Simulation summary

BaCu3Se3 (C2/m) / r2SCAN+rVV10 / bulk modulus B 59 GPa
Ba$_3$Ir$_2$Ga (P2$_1$/c, #14) / r2SCAN / G 13 GPa / Young modulus 34 GPa
AgCuGa$_2$O$_4$ (P$\bar{6}$m2, #187) / r2SCAN / density ρ 6.78 g/cc / formation energy ΔE$_{cp}$ relative to the most competing phases 29 meV per atom / E$_{coh}$ per atom 4.41 eV per atom
Mg$_5$Nb$_4$O$_{15}$ (P$\bar{3}$c1, #165) / r2SCAN / G 41 GPa / Young modulus 114 GPa
ordered Sn$_{0.5}$Ge$_{0.5}$S$_2$(110) slab (I$\bar{4}$, #82) / r2SCAN+rVV10 / VBM depth below vacuum 6.12 eV
InTa$_3$O$_9$ (P2$_1$/m, #11) / r2SCAN / G 61 GPa / Young modulus 157 GPa
Ge3N4 (P31c) / r2SCAN / G 99 GPa / Young modulus 253 GPa [measured: Ge3N4 (Fd-3m): shear modulus 188 GPa (laser ultrasonics)]
ZrSnTe$_4$ (Cmc2$_1$, #36) / r2SCAN+rVV10 / energy of exfoliation 21.3 meV Å⁻² / non-dispersion part of the exfoliation energy 5.58 meV Å⁻²
Sc$_3$PbC (Pm$\bar{3}$m, #221) / r2SCAN+rVV10 / density ρ 6.31 g/cc / formation energy ΔE$_{cp}$ relative to the most competing phases -55 meV per atom / E$_{coh}$ per atom 5.53 eV per atom / density of states at the Fermi level 0.51 per eV per atom
MgHg$_2$S$_3$ (Imm2, #44), Ag interstitial (Ag$_{i}$) / a hydrogen-like model (on r2SCAN+rVV10's band mass) (remark: a hydrogen-like estimate) / donor energy level below the bottom of the conduction band 0.01 eV / depth of the defect's deepest level from the nearer band edge 0.01 eV
Sr$_2$YOsO$_6$ (P2$_1$/c, #14) / r2SCAN / elongation of the crystal's equilibrium form 1.06 / particle flatness (Wulff model) 1.05 / Wulff area fraction of the main facet family 31 % / area-averaged γ of the equilibrium crystal shape (ECS) 1.358 J m⁻² / formation energy at a particle size of 5 nm -2.600 eV per atom / sphericity of the equilibrium crystal shape 0.92
WSb2O6 (P-1) / r2SCAN / density ρ 6.77 g/cc / formation energy ΔE$_{cp}$ relative to the most competing phases -23 meV per atom / E$_{coh}$ per atom 5.18 eV per atom [measured: WSb2O6 (tungstibite, P21212): density 6.9 g/cm³ (single crystal)]
MnFe$_4$Ga(010) slab (P$\bar{1}$, #2) / r2SCAN / E$_{ads}$(O) from r2SCAN -1.07 eV / E$_{ads}$(C) from r2SCAN 1.72 eV / r2SCAN-calculated ΔΔE_ads(C − O) 2.788 eV
Zr$_2$CoCuGe$_2$ (P3m1, #156) / r2SCAN / G 88 GPa / Young modulus 220 GPa
Lu$_3$Zr$_4$N$_8$ (C2/m, #12) / r2SCAN / G 153 GPa / Young modulus 367 GPa
ScPt12B6 (Cmc21) / r2SCAN / magnetic moment per atom 0.00 μ_B/atom
CoGaAl (Pmmm, #47) / r2SCAN / mean formation energy of a set of vacancies 1.37 eV
InTi15O32 (P-4m2) / r2SCANh / atomic volume 11.5 Å³/atom
Zn$_{17}$CrW$_{18}$N$_{36}$ (C2/m, #12) / r2SCAN / bulk modulus B 286 GPa
La$_6$Rh$_3$Te (P2$_1$/m, #11) / r2SCAN+rVV10 / G 11 GPa / Young modulus 31 GPa
Ho3PbN (Pm-3m), (100) surface / r2SCAN / surface energy per unit area 0.91 J m⁻²
Er$_3$CuAu$_2$Al$_3$ (P$\bar{6}$2m, #189) / r2SCAN / atomic volume 19.6 Å³/atom
CuInGeSe4 (I-4) / r2SCAN / atomic volume 24.9 Å³/atom
TiVIr2 (Cmcm), (010) surface / r2SCAN / surface energy per unit area 2.95 J m⁻²